DFT results

| formula | space group | system | lab value | theory | remark | result |
|---|---|---|---|---|---|---|
| Y₃Pd₂ intermetallic | P4/mbm, #127 | - | - | r²SCAN+rVV10 | - | heat of formation -0.71 eV atom⁻¹ |
| Heusler ScCu₂In | Fm3̄m, #225 | - | volume 16.09 Å³/atom (diffraction) | r²SCAN+rVV10 | - | mean atomic volume 15.9 Å^3/atom |
| La3FeO6 | Cmc21 | - | - | r²SCANh | - | calculated Eg^dir 4.46 eV; calculated Eg^SOC 3.88 eV; D_calc 5.98 g/cm^3; energy above the convex hull of competing phases 4 meV atom⁻¹ |
| yttrium silver oxide YAgO₂ | P6₃/mmc, #194 | - | - | r2SCAN | - | D_calc 5.76 g/cm^3; energy above the convex hull of competing phases -6 meV atom⁻¹; cohesive energy 5.65 eV atom⁻¹ |
| brannerite-type zinc metavanadate | - | - | highest zone-centre phonon 914 cm⁻¹ (powder, Raman) | r²SCAN+U | without LO-TO splitting | highest optical phonon frequency at Γ 947 cm-1 |
| strontium yttrium telluride Sr₂Y₃Te₆ | C2/m, #12 | (110)-oriented surface | - | r²SCAN+rVV10 | - | workfunction 2.87 eV |
| rhenium nitride Re₂N | P6₃/mmc, #194 | gap: HSE06, wavelength: 365, period: 100, width: 30, height: 250 | - | Meep, on r²SCAN | a lower bound | extinction ratio of the wire grid at 365 nm 66.3 dB |
| YVNi₂Sn₂ intermetallic | R3m, #160 | - | - | AMSET without the carriers' screening of phonons (r²SCAN's bands fitted to HSE06's, with spin-orbit coupling) | - | relative contribution of polar optical phonons to hole scattering in the pure crystal at 600 K 81 %; p-type power factor anisotropy at 600 K (AMSET, best-axis peak over worst-axis value at the same doping) 2.6; (S²σ)_max for hole doping along the highest-PF axis (AMSET, T = 600 K) 85.2 μW/(cm K²); p-type conductivity at p = 10¹⁹ cm⁻³ and 600 K (AMSET) 33 S/cm; hole mobility at p = 10¹⁹ cm⁻³ and 600 K (AMSET) 20 cm² V⁻¹ s⁻¹ |